compound, symmetry, system, functional, remark, theoretical band gap [eV], experimental value
InAsO4, Cmcm, on the lattice of InVO4, PBE0, -, 3.93, -
Rb2PbCl6, P-3m1, -, HISS+SOC, -, 3.29, -
ZnSiAs2, R3m, (11-20) plane strained biaxially by +2%, WC, -, 0.00, unstrained ZnSiAs2 (I-42d): band gap = 1.7 eV
AuZn, P213, -, DFT-HSE06, -, 0.00, "AuZn (CsCl type, Pm-3m): band gap = 0 eV (a metal, no gap)"
Al7P3As3Sb, R3m, keeping the Ga7P3As3Sb lattice, DFT-r2SCAN, -, 0.44, -
Mg2ZnS2Se, Cmc21, -, HSE12, -, 4.13, -
La2Al3Ga, Pmm2, keeping the La2Al3Si lattice, OFR2, -, 0.00, -
In2AlGaP3As, Cm, -0.5% biaxial strain in the (010) plane, rVV10, -, 0.90, -
K2TlAsCl6, R3, (11-20) plane strained biaxially by +0.8%, DFT-HSE06, "doubtful: the cells may differ in a second way, such as a distortion that only some of them made, so their differences needn't come from the stated change", 3.18, -
In2Ga2P3As, P3m1, -, DFT (LDA), -, 0.36, -
GaS, R-3m, "uniaxial [0001] strain of -1.5%, laterally clamped", GW (G₀W₀@HSE06), -, 2.64, "GaS (3-layer polytype, R-3m): band gap = 2.55 eV (film, room-temperature photoluminescence)"
Ca3Al2GaSi2TaO14, C2, -, DFT-HSE06, -, 6.25, -
Pb3Zn2S4Te, R3m, -, HISS, doubtful: so small a gap may close between the k-points, 0.06, -
PbSe, P63mc, -, r2SCAN+rVV10, -, 0.21, "PbSe (phase not stated): band gap = 0.27 eV (300 K, direct, at L point)"
B20 NiSi, P213, -1.2% uniaxial strain along [111], HSEsol, -, 0.00, "unstrained NiSi (Pnma): band gap = 0 eV (metallic, no gap)"
InAl4P5, R3m, (0001) plane strained biaxially by +0.5%, M05-2X, -, 3.87, -
Ag3AsS2Te2, C2, keeping the Ag3SbS2Te2 lattice, DFT-HSE06, -, 0.66, -
Li3PSe4, Pmn21, -, HSEsol, -, 2.82, -
RbAg2YCl6, R-3, keeping the KAg2YCl6 lattice, r2SCANh+SOC, -, 4.56, -
Ag2W3Mo3O16, C2, -, DFT-r2SCAN, -, 0.00, -
AlB2P2As, I-4m2, -, r2SCAN+D4, -, 0.88, -
anhydrite (CaSO4), -, "uniaxial [100] strain of +1.6%, laterally clamped", DFT-HSE06, -, 8.02, -
InB3SbAs3, Pm, -, DFT-HSE06, doubtful, 0.25, -
Zr2MoPd, P4/mmm, keeping the Ti2MoPd lattice, DFT-PBEsol, -, 0.00, -